Calculated properties

[r²SCAN] Au11Pt4Ba3 in P-62m, (10-10) slab: work function φ = 4.19 eV
[r²SCAN] RhCsO2 in P63/mmc: E_form = -1.05 eV per atom
[r²SCAN] Co15Au5N4 in P-3m1: net magnetization = 1.10 μB per atom
[RPBE] ZrTa2Ga2C2 in P63/mmc, (0001) surface, slab: large: adsorption energy of atomic hydrogen at the GGA-RPBE level = -0.54 eV
[r²SCAN] InZr4C2 in P63/mmc, (0001) slab: work function φ = 4.52 eV
[a hybrid's calculation of manganese's light (HSE06 ΔSCF on r2SCAN+U's structure, scaled to measurement)] Sr3Al2F12 in Ia-3d: luminescence energy of divalent manganese = 2.31 eV
[r²SCAN] ThSiO in Cmcm: ΔE vs. competing phases = 15 meV atom⁻¹, density of states at the Fermi energy = 0.15 per eV per atom
[PBEsol] Os3Re in P63/mmc: shear elastic modulus = 274 GPa, elastic modulus = 677 GPa
[r²SCAN] Pt7Ca16 in Fm-3m: compression modulus = 36 GPa
[vdW-DF3-opt2] W4In3Se11 in P321: E_form = -0.51 eV per atom
[r2SCAN+U] TiIn3Mn3SbO12 in P213: minimum anti-site pair energy = -0.09 eV
[RPBE] Fe23B6 in Cmmm, (010) slab (remark: on the second side of (010), next to B and Fe): RPBE activation energy for N2* dissociation = 2.99 eV, RPBE energy barrier for dissociative chemisorption of N2(g) = 2.55 eV, final-state energy EFS for N2 dissociation (adjacent fragments, RPBE) = -0.16 eV, ETS for N2 dissociation in RPBE = 2.55 eV
[r2SCAN+rVV10] In8Te12S3 in C2/c, neutral In vacancy, In-rich: formation energy E_f = 2.59 eV
[PBEsol] rock-salt zirconium nitride in Fm-3m: E_form = -1.93 eV per atom [experimental value: formation enthalpy = -368.4 kJ/mol (298 K)]
[r²SCAN] Nb3YSe6 in P6322, (11-24) slab: specific surface energy = 1.00 J m⁻²
[an optimally tuned hybrid (PBE-based, with a spin-orbit correction)] Hf3SiO8 in I-42m: calculated lowest direct band gap minus fundamental band gap from the optimally tuned hybrid = 0.23 eV
[r2SCAN+U+rVV10] Mn3AlI7 in R-3: density = 4.37 g cm⁻³, ΔE vs. competing phases = 156 meV atom⁻¹
[r2SCAN+rVV10] YSr2S3 in P-3m1: surface energy for the energetically favored orientation and termination = 0.67 J m⁻², work function Φ for the most stable facet and termination = 1.86 eV
[r²SCAN] Pb4In2Sr in P-1, H(i): binding energy (BE) of one additional H atom = -0.48 eV, excess volume of the cell with one added H atom over the pristine cell = 15.7 Å³, M_tot(host cell + one H atom) − M_tot(host cell) = 0.00 μB
[r2SCAN+U] mercuric chromate in C2/c: compression modulus = 34 GPa
[r²SCAN] AlGaMo in P3212: shear elastic modulus = 38 GPa, elastic modulus = 104 GPa
[r2SCAN+U] VBa3O5 in I4/mcm: average volume per atom = 17.4 Å³ per atom
[r²SCAN] MnPd3 in P63/mmc, (20-21) surface: work function φ = 4.70 eV
[r²SCAN] WMnIr6 in P-6m2: E_form = -0.31 eV per atom
[PBEsol] Ag3Y3Ba2NaTe9 in Cmcm, (011) slab: work function φ = 5.12 eV
[r2SCAN+U] PbCo7F16 in C2: net magnetization = 0.12 μB per atom
[r²SCAN] Pt2UBa in Pmmn: shear elastic modulus = 21 GPa, elastic modulus = 54 GPa
[r²SCAN] SnNb2Ti4B10S2 in P-6m2, (0001) slab: specific surface energy = 0.23 J m⁻²
[r²SCAN] Al3Cu3Ni2 in Pn-3m: net magnetization = 0.00 μB per atom
[r2SCAN+rVV10] CdIn2Se3S in R-3m: net magnetization = 0.00 μB per atom
[r2SCAN+rVV10] Re2Ta2CrO15 in C2, (001) slab, no spin: specific surface energy = 0.18 J m⁻²
[r²SCAN] LiNaB12C2 in Imma: E_form = -0.23 eV per atom